Computed values

crystal	space group	case	functional	remark	average volume per atom [Å3/atom]	measured
Sn₄Ge	I4/m	-	MACE-MPA-0 (machine-learned potential)	-	25.8	-
NaCl-type magnesium telluride	-	-	DFT-LDA	-	25.0	MgTe (P63mc): volume = 33.00 Å³/atom (diffraction)
SrTaO3	P4/mbm	-	MACE-MPA-0 (machine-learned potential)	-	13.4	-
LiBrF₄	I-4	-	r²SCAN+D3(BJ)-ATM	-	14.6	-
VNi2Ga	Fm-3m	-	DFT-LDA	-	11.4	volume = 12.23 Å³/atom (diffraction)
TiSnO₄	Cmmm	-	mBEEF	-	11.3	-
Ca₂CdSe₃	Immm	-	r²SCAN+D3(BJ)-ATM	-	26.3	-
TaNbV₂Al₂	Imm2	-	SevenNet-0 (machine-learned potential)	doubtful: it relaxed to a cell whose proportions differ from the given one's by over 8%	15.7	-
yttrium(III) selenide	C2/m	+3% (001) biaxial strain	HSE06 hybrid DFT	-	30.0	-
Na₂AlGaSe₄	I-42m	-	WC	-	22.4	-
ZrS2	R-3m	at 1 GPa	rev-vdW-DF2	-	22.4	-
VMo₂CrO₆	R3	external pressure of 4 GPa	r²SCAN+rVV10	-	9.6	-